δ′-NNb; LDA; density of states within about 0.2 eV of the Fermi level 0.304 states/eV per atom; shear modulus (Hill average) 201.3 GPa; Young's modulus (Hill average) 506.1 GPa; energy relative to the I41md structure 116.9 meV/atom; vs experimental value: NNb (hexagonal epsilon, P63/mmc): Young's modulus = 510 GPa (ceramic, 300 K, ultrasonic measurements); NNb (phase not stated): shear modulus = 156 GPa (isotropic average)
Si2CO6 (C222); LDA; electron effective mass 1.72 electron masses